crystal; symmetry; system; theory; remark; result; experiment
CoNiAs; P-62m; -; HSE06; -; density of electronic states g(E) within roughly 0.4 eV on either side of the Fermi level 0.371 states/eV per atom; -
V2Ir3Al; P4/mmm; -; PBEsol+DMFT; -; "maximum dynamically screened moment of a d shell in the paramagnetic state 0.333 μ_B; largest instantaneous d-shell magnetic moment 1.866 μ_B; quasiparticle mass enhancement 1/Z 1.268"; -
AlB5N6; P3m1; +1.5% biaxial strain in the (0001) plane; DD-RSH-CAM; -; theoretical band gap Eg 5.93 eV; -
CdGeBi2; I-42d; -; r2SCAN; -; mean atomic volume 34.8 Å3/atom; -
IrNi2InB; P4/mmm; -; optB86b-vdW; -; mean atomic volume 12.8 Å3/atom; -
HgGaAlS3Se; P1; (010) in-plane biaxial strain of -2%; PBEsol; -; static k value 11.3; -
Y2CS; P63/mmc; -; HSE06; without LO-TO splitting; highest phonon wavenumber at q = 0 (without LO–TO splitting) 564 cm⁻¹; -
CrFe2Pd2; Fmmm; -; LDA; doubtful; magnetization M 0.57 Bohr magnetons per atom; -
K3RbBeAs2; R3m; -; r2SCAN+D3(BJ); -; "frequency of the lowest Γ-point optical mode (negative values denote imaginary frequencies) 40.55 cm⁻¹; average high-frequency dielectric constant 4.216; directionally averaged long-wavelength refractive index 2.053"; -
WRhPt; Imm2; -; HSE06; -; "density of electronic states g(E) within roughly 0.2 eV on either side of the Fermi level 0.421 states/eV per atom; mean Fermi velocity ⟨vF⟩ 7.825 10⁵ m/s"; -
InAl3Sb4; Pmm2; -; HSE06; -; mean atomic volume 30.7 Å3/atom; -
V4InAlC2; P-6m2; -; LDA; -; density of electronic states g(E) within roughly 0.2 eV on either side of the Fermi level 0.610 states/eV per atom; -
ordered MgSe0.5Te0.5; R-3m; uniaxial strain ∥ [1-100]: -0.5%; DD-RSH-CAM; -; theoretical minimum direct band gap 2.102 eV; -
Ta3Mo5; Fmmm; -; r2SCAN; -; density of electronic states g(E) within roughly 0.2 eV on either side of the Fermi level 0.493 states/eV per atom; -
HgZn3STe3; P3m1; (10-10) in-plane biaxial strain of +2.4%; HSE06; -; theoretical band gap Eg 0.35 eV; -
CsGaTe2; P42/m; -; PBEsol; -; bulk modulus B 7 GPa; -
Hg2SnSiAs4; I-4; -; LDA; without LO-TO splitting; highest phonon wavenumber at q = 0 (without LO–TO splitting) 363 cm⁻¹; -
Ag2TlBiCl6; R3; -; SG4; -; "average high-frequency dielectric constant 4.488; directionally averaged long-wavelength refractive index 2.118"; -
MnBeZn2O4; I-42m; -2.4% strain along the [110] axis, no transverse cell relaxation; CAM-B3LYP; -; frequency of the lowest Γ-point optical mode (negative values denote imaginary frequencies) 158.7 cm⁻¹; -
ZrRuRhGa; F-43m; shear strain of +1.12% between the [110] and [001] directions; r2SCAN; -; "average distance from each atom to its closest neighbor 2.697 Å; minimum distance from Zr to its nearest neighbors 2.700 Å; distance from zirconium to the furthest atom in its first coordination sphere 2.725 Å"; -
Cd4Hg2S3TeSe2; Cm; -1.2% biaxial strain in the (001) plane; HISS; -; mean atomic volume 27.4 Å3/atom; -
TiAlRu2; C2/m; -; PET-OMat-S (machine-learned potential); -; mean atomic volume 14.1 Å3/atom; -
Ag7Si; Fm-3m; -; GFN1-xTB (tight binding); -; "shear modulus (VRH average) 18.60 GPa; polycrystalline Young's modulus (Hill) 52.96 GPa; C11 131.0 GPa; C12 107.3 GPa; C44 25.18 GPa; Hill-averaged Poisson ratio 0.423"; -
ordered K1.75Na0.25Se; P-43m; -; PBEsol; -; linear birefringence (e-ray index minus o-ray index) 0.000; -
LaNdRh4Pt6; Immm; -; PBEsol; -; "density of electronic states g(E) within roughly 0.4 eV on either side of the Fermi level 1.270 states/eV per atom; spin polarization near the Fermi level 38.95 %; maximum local spin moment 2.920 μ_B"; -
KInCl3; R3; -; r2SCAN; -; static k value 9.6; -
TiSn3S3Se5; P3m1; +1.6% strain along the [1-100] axis, no transverse cell relaxation; optPBE-vdW; -; "energy relative to the unstrained structure 1.667 meV/atom; stress along the uniaxial loading direction (positive for tension) 1.475 GPa"; -
PdCu; C2/m; -; HSE06; -; theoretical band gap Eg 0.00 eV; PdCu (Pm-3m): band gap 0 eV (metallic, no gap)
Pb2Cd3S3Te2; R3m; -; HSE06; -; mean atomic volume 32.8 Å3/atom; -
Hf3VC4; Pm-3m; -; WC; -; density of electronic states g(E) within roughly 0.2 eV on either side of the Fermi level 0.335 states/eV per atom; -
In3N2; R-3m; -; r2SCAN+D3(BJ); -; formation energy per atom 0.10 eV per atom; -
cubic BaMoO3; -; (001) in-plane biaxial strain of +1.2%; TPSS; -; "density of electronic states g(E) within roughly 0.2 eV on either side of the Fermi level 0.398 states/eV per atom; energy relative to the unstrained structure 3.305 meV/atom; average in-plane stress (σxx + σyy)/2 (tensile > 0) 3.777 GPa"; -